We ran DFT-PBEsol on Ti3Sn2N5 [C2/m] (-3% equibiaxial strain in (010)) and found that its V/N is 11.3 A^3/atom.
When Cd2Zn4STe2Se3 [Cm] (-3% biaxial strain in the (001) plane, other dimensions held) is calculated with DFT-r2SCAN (remark: doubtful: two programs disagree under PBEsol), the elastic strain energy is 21.79 meV/atom.
In the lab, unstrained Mn2B (phase not stated) shows a band gap of 0 eV (a metal, no gap). We ran DFT (LDA) on dimanganese boride [I4/mcm] (+3% (001) biaxial strain, out-of-plane dimension fixed) and found that its calculated VBM–CBM gap is 0.00 eV.
We ran RS-DDH on Nb3TeI7 [P3m1] and found that its calculated VBM–CBM gap is 1.06 eV.
We ran vdW-DF-cx on stannite copper cadmium tin sulfide (-1% uniaxial strain parallel to [100]) and found that its elastic strain energy is 0.721 meV/atom and its σ (uniaxial, tension positive) is -0.336 GPa.
When MgHg2Hf3Ti3Ag3 [Cmm2] is calculated with DFT-r2SCAN, the DOS near EF (about ±0.4 eV) is 0.566 states/eV per atom.
When germanium monoxide [Cmce] is calculated with rev-vdW-DF2, the hole effective mass mh* harmonically averaged over directions is 1.168 m0.
We ran DFT-r2SCAN on V4ZnC2As [P-6m2] (+0.75% uniaxial strain parallel to [11-20]) and found that its DOS near EF (about ±0.2 eV) is 0.519 states/eV per atom, its elastic strain energy is 0.606 meV/atom and its σ (uniaxial, tension positive) is 2.050 GPa.
When CdMnSi [P4/nmm] is calculated with DFT-PBEsol (remark: not the ground state), the V/N is 15.2 A^3/atom.
We ran DFT-HSE06 on CoIr5Si3 [I-4m2] (remark: doubtful) and found that its total magnetic moment per atom is 0.20 μB per atom.
As measured, unstrained Rh (Fm-3m) has a volume of 13.75 Å³/atom (diffraction). We ran MEAM (force field) on fcc rhodium (+1.2% uniaxial strain parallel to [111]) and found that its V/N is 13.8 A^3/atom.
We ran PET-OMat-S (machine-learned potential) on NbB3 [R-3m] and found that its single-crystal elastic constant C44 is 83.95 GPa, its νH is 0.299, its polycrystalline longitudinal sound velocity is 8.452 km/s, its vt (polycrystal) is 4.528 km/s and its elastic Debye temperature θD is 721.3 K.
We ran mBJ on Cu2TiSe2Te [Imm2] (+1.5% equibiaxial strain in (001)) and found that its hole effective mass mh* harmonically averaged over directions is 0.782 m0.
When Mg7In [P-6m2] is calculated with MACE-MPA-0 (machine-learned potential), the V/N is 22.8 A^3/atom.
We ran DFT-r2SCAN on RuCo2NiGe2 [P3m1] (remark: doubtful) and found that its single-crystal elastic constant C11 is 235.3 GPa, its single-crystal elastic constant C12 is 167.2 GPa, its single-crystal elastic constant C13 is 95.72 GPa, its single-crystal elastic constant C33 is 333.1 GPa, its single-crystal elastic constant C44 is 38.80 GPa and its orbital moment m_orb of the most strongly magnetic element is 0.044 Bohr magnetons.
When wurtzite SiGe [P63mc] is calculated with TPSS, the V/N is 21.1 A^3/atom.